Q: What does r2SCAN0 give for BaO9Te4 [C2/c]?
A: The volume per atom is 16.9 Å3/atom.
As measured, it has a volume of 16.88 Å³/atom (293 K, diffraction).

Q: What does HSE06+D3 give for NZP-type O12P3RbTi2?
A: The volume per atom is 12.9 Å3/atom.
In experiments on O12P3RbTi2 (R-3c), the volume is 12.97 Å³/atom (295 K, diffraction).

Q: What does r2SCAN+rVV10 give for orthorhombic BaI2 [Pnma]?
A: The volume per atom is 41.7 Å3/atom.
As measured, it has a volume of 42.18 Å³/atom (diffraction).

Q: What does MS2 give for skutterudite RhSb3?
A: The volume per atom is 24.9 Å3/atom.
In experiments on RhSb3 (Im-3), the volume is 24.59 Å³/atom (diffraction).

Task: estimate the SCAN result for β-Bi2Mo2O9.
Answer: volume per atom 14.7 Å3/atom
In the lab, it shows a volume of 14.81 Å³/atom (diffraction).

Q: What does vdW-DF3-opt2 give for sillenite Bi12GeO20?
A: The volume per atom is 15.9 Å3/atom.
Measurements on Bi12GeO20 (I23) find a volume of 15.82 Å³/atom (diffraction).

Task: estimate the r²SCAN result for alpha-Al3Y.
Answer: volume per atom 19.6 Å3/atom

Task: estimate the AM05 result for γ-CsI3Pb [Pnma].
Answer: volume per atom 48.7 Å3/atom
When it is measured, the volume is 44.39 Å³/atom (293 K, diffraction).

Q: What does revPBE give for P2Pd3S8 [P-3m1] (remark: it relaxed far from the starting structure)?
A: The volume per atom is 42.8 Å3/atom.
In the lab, it shows a volume of 22.54 Å³/atom (diffraction).

Task: estimate the optB86b-vdW result for yellow-phase CsI3Sn [Pnma].
Answer: volume per atom 43.3 Å3/atom
Experiment gives it a volume of 43.59 Å³/atom (300 K, diffraction).

Task: estimate the revPBE+D3 result for anduoite (As2Ru).
Answer: volume per atom 16.3 Å3/atom
Experiment gives it a volume of 16.61 Å³/atom (diffraction).

Task: estimate the r²SCAN result for CoF2 [P4_2/mnm].
Answer: volume per atom 11.5 Å3/atom
In experiments on it, the volume is 11.68 Å³/atom (diffraction).

Q: What does optB88-vdW give for CaB3O3(OH)5·4H2O [P21/c] (remark: it relaxed far from the starting structure)?
A: The volume per atom is 8.2 Å3/atom.

Task: estimate the revPBE+D3 result for shandite-type Co3S2Sn2.
Answer: volume per atom 14.9 Å3/atom
In the lab, it shows a volume of 15.54 Å³/atom (diffraction).

Q: What does PBEsol give for CaP2Zn2 [P-3m1]?
A: The volume per atom is 18.5 Å3/atom.
Experimentally, it has a volume of 19.31 Å³/atom (diffraction).

Task: estimate the PBE+U result for monoclinic NiP2 [C2/c].
Answer: volume per atom 15.2 Å3/atom
Experimentally, it has a volume of 14.50 Å³/atom (diffraction).